Simulation summary

Lu<sub>2</sub>ScAlO<sub>6</sub> (I4/m), under an applied pressure of 3 GPa / DFT-PBEsol / theoretical bandgap energy 3.55 eV
Ba2CaZr3O9 (P-3m1) / DFT (LDA) / theoretical bandgap energy 3.03 eV
CaSnTi2O6 (P4/mmm) / DFT-PBE / V/N 12.0 Å3/atom
cubic perovskite lead metastannate / DFT-PBEsol / theoretical smallest valence-to-conduction band gap at the same k-point 1.786 eV; vs experiment: PbSnO3 (Fd-3m): band gap = 2.8 eV (powder, UV-vis diffuse reflectance)
Sr2ZrGeS6 (P-3m1) / DFT-PBE / crystallographic density D<sub>x</sub> 3.704 g/cc / nearest-neighbor distance averaged over all atoms 2.577 Å / unit cell dimension a 6.770 Å / length of lattice vector c 6.001 Å / average distance from the Ge site to its 6 nearest neighbors 2.425 Å
GaBAsSb (R3m), at 2.5 GPa / DFT (LDA) / unit cell dimension a 3.242 Å / length of lattice vector c 24.33 Å / crystallographic density D<sub>x</sub> 6.236 g/cc / nearest-neighbor distance averaged over all atoms 2.214 Å / distance from arsenic to the closest atom in its first coordination shell 1.982 Å / longest As–X distance (X = first-shell neighbor) 1.982 Å
NiSi (Pmmn) / DFT-r2SCAN / unit cell dimension a 2.948 Å / b-axis lattice constant 3.284 Å / length of lattice vector c 4.671 Å / crystallographic density D<sub>x</sub> 6.374 g/cc / nearest-neighbor distance averaged over all atoms 2.335 Å / distance from silicon to the closest atom in its first coordination shell 2.335 Å; vs experiment: a = 3.021 Å (synchrotron powder XRD, on the paper's own axes); NiSi (B31 (MnP type), Pnma): density = 5.86 g/cm³
Fe<sub>2</sub>CuNi (R-3m) / PW91 / magnetic moment per atom 1.38 μB/atom
InGaAsSb (Pmm2), under biaxial strain of -0.8% in the (100) plane / DFT-PBEsol / longest Sb–X distance (X = first-shell neighbor) 2.768 Å / strain perpendicular to the (100) plane 0.539 %
HgBe<sub>2</sub>S<sub>3</sub> (P6<sub>3</sub>mc) / DFT (LDA) / effective mass of electrons 0.21 mₑ
NbSi<sub>7</sub>C<sub>8</sub> (R3m) / DFT-PBE / V/N 11.0 Å3/atom
Fe<sub>2</sub>CoPd (P4/mmm), under biaxial strain of -1.5% in the (001) plane / DFT-PBE (remark: without LO-TO splitting) / ω<sub>max</sub>(Γ) 249 cm-1
α-AlF3 (R-3c), on the lattice of GaF3 / HSE06@PBE / theoretical smallest valence-to-conduction band gap at the same k-point 9.860 eV; vs experiment: unstrained AlF3 (R-3c): band gap = 11.0 eV (approximate value)
Cs<sub>2</sub>Sn<sub>2</sub>Cl<sub>3</sub>Br<sub>3</sub> (P4mm), uniaxial strain ε = -0.8% along [100] / DFT-PBE / strain energy per atom 0.394 meV/atom / σ<sub>uniaxial</sub> (tensile > 0) -0.364 GPa
RuNiAl2 (P4/mmm) / r²SCAN+rVV10 / DOS within ~0.2 eV of E<sub>F</sub> 0.208 states/eV per atom / mean Fermi velocity ⟨v<sub>F</sub>⟩ 6.702 10⁵ m/s
ordered Sn<sub>0.125</sub>Si<sub>0.875</sub>C (Cm), under an applied pressure of 3 GPa / GFN1-xTB (tight binding) / theoretical smallest valence-to-conduction band gap at the same k-point 2.346 eV
Na3As-type rubidium antimonide, uniaxial strain ε = -1.5% along [1-100] / DFT-PBEsol / V/N 47.3 Å3/atom
Li2CdZnP2 (R3m), -1% biaxial strain in the (0001) plane / DFT-PBEsol / lowest zone-centre optic mode frequency (negative when imaginary) 79.40 cm-1
In<sub>2</sub>Ga<sub>2</sub>Se<sub>3</sub>Te (P3m1) / r²SCAN+D3(BJ) / V/N 28.4 Å3/atom
Sr<sub>4</sub>Al<sub>2</sub>TaNbO<sub>12</sub> (I4/mmm) / r²SCAN+rVV10 / lowest zone-centre optic mode frequency (negative when imaginary) -164.4 cm-1
h-boron nitride (P6<sub>3</sub>/mmc) / GW (G0W0 from PBE) / theoretical bandgap energy 4.87 eV; vs experiment: band gap = 6.4 eV (hexagonal, approximate)
vacancy-ordered double perovskite cesium hexachlorotitanate, under an applied pressure of 4 GPa / DFT-HSE06 / theoretical smallest valence-to-conduction band gap at the same k-point 3.546 eV
normal spinel magnesium orthotitanate / PET-OMAD-S (machine-learned potential) / V/N 10.5 Å3/atom
MgPb<sub>2</sub>Zn<sub>5</sub>Te<sub>8</sub> (P3m1) / DFT-PBE / theoretical bandgap energy 0.87 eV